DFT results

DFT-HSE06 run on Cs2Al2O(PO4)2 (P-1) finished: cell volume per atom = 17 A^3/atom
DFT-r2SCAN run on Hf2BeSi (P21/m) finished: magnetic moment per atom = 0.0 μ_B/atom
DFT-r2SCAN run on Zr₂NiAs₂ (P6₃/mmc) finished: cell volume per atom = 18 A^3/atom
DFT-r2SCAN run on Ag2CuSbS4 (I-4) finished: ΔHf = -0.2 eV atom⁻¹
DFT-HSE06 run on SiPN3 (Pmn21) finished: calculated band gap Eg = 5.3 eV
DFT-r2SCAN run on Pb₃Ga₃TaSi₂O₁₄ (P321) finished: density = 6.93 g/cm3, energy relative to competing phases = 8 meV/atom, cohesive energy Ec = 5.53 eV atom⁻¹
r2SCAN+rVV10 run on antifluorite dilithium telluride finished: density = 3.45 g/cm3, energy relative to competing phases = -243 meV/atom, cohesive energy Ec = 3.09 eV atom⁻¹; vs experiment: density 3.39 g/cm³ (fluorite, X-ray), cohesive energy 2.97 eV per atom (heats of formation)
DFT-r2SCAN run on Tm11Ir4In9 (Cmmm) (remark: 4f moments left out) finished: magnetic moment per atom = 0.0 μ_B/atom
DFT-r2SCAN run on forsterite (Mg2SiO4) (Pnma) finished: rigidity modulus = 84 GPa, Young's modulus = 208 GPa; vs experiment: shear modulus 82 GPa (forsterite, 298 K, polycrystalline average), Young's modulus 198 GPa (296 K, from the bulk modulus and Poisson's ratio measured by Chung)
r2SCAN+U run on Mn₂FeTaO₆ (R3), (101̄4) slab finished: surface energy per unit area = 1.0 J/m²
DFT-HSE06 run on Cd₂Si₂As₃P (C2) finished: cell volume per atom = 23 A^3/atom
r2SCAN+rVV10 run on BiSb₃Se₆ (P2₁/m) finished: ΔHf = -0.3 eV atom⁻¹
PBEsol+DMFT at 600 K with a fixed double counting run on Fe₁₇Ni₁₂ (I4̄3m) finished: proportion of states on the magnetic ions at the poorer edge of the DMFT band gap, defined as 0 if the gap is absent or set by a broad band = 0.00 %
DFT-r2SCAN run on Th3Pt4 (R-3) finished: density = 15.41 g/cm3, energy relative to competing phases = 9 meV/atom, cohesive energy Ec = 7.10 eV atom⁻¹, total density of states (TDOS) at EF = 0.61 per eV per atom
DFT-r2SCAN run on LiAlTiO₄ (Imma) finished: rigidity modulus = 93 GPa, Young's modulus = 231 GPa
the RPA on the bulk modulus (on r2SCAN's orbitals) run on MgCdS₂ (P4̄m2) finished: B_RPA = 63 GPa
DFT-r2SCAN run on NdRhIn₂ (Cmcm), (112) slab finished: surface energy per unit area = 1.0 J/m²
DFT-r2SCAN run on BiMoO₄ (Pna2₁) finished: cell volume per atom = 13 A^3/atom
DFT-r2SCAN run on Al₂TiN₃ (P3̄m1), (011̄2) slab finished: WF = 2.7 eV
DFT-r2SCAN run on Ti₆PdIn (Pm3̄), (111) slab finished: WF = 3.6 eV
DFT-r2SCAN run on Na2ZrTeO6 (R-3) finished: cell volume per atom = 12 A^3/atom
DFT-r2SCAN run on Fe₅Ge (P4/mmm) finished: magnetic moment per atom = 2.2 μ_B/atom
DFT-HSE06 run on CdAsP (I2₁2₁2₁) finished: cell volume per atom = 24 A^3/atom
DFT-r2SCAN run on Li₂MgGeO₄ (lithium magnesium germanate) (Pc) finished: cell volume per atom = 11 A^3/atom
G0W0 with spin-orbit coupling run on Ba₂SrWO₆ (C2/m) finished: calculated band gap Eg = 4.8 eV
r2SCAN+rVV10 run on Tl₂S₃ (dithallium trisulfide) (Cmc2₁), (010) slab finished: surface energy per unit area = 0.3 J/m²
DFT-r2SCAN run on Fe₁₃Co₂ (C2/m), (111̄) slab finished: surface energy per unit area = 2.7 J/m²
r2SCAN+U run on Fe₇(AsO₄)₆ (P1̄) finished: ΔHf = -1.6 eV atom⁻¹
r2SCAN+rVV10 run on ZnGaAlTe₄ (I4̄) finished: bulk modulus = 37 GPa
DFT-r2SCAN run on Cs4Co3F10 (Cmce), (010) surface finished: ionization potential (IP) = 3.4 eV
DFT-r2SCAN run on ThRu₂Si₂ (I4/mmm), (105) slab finished: surface energy per unit area = 1.9 J/m²
DFT-r2SCAN run on CaCu₃Rh₄O₁₂ (Im3̄), (310) slab finished: surface energy per unit area = 1.6 J/m²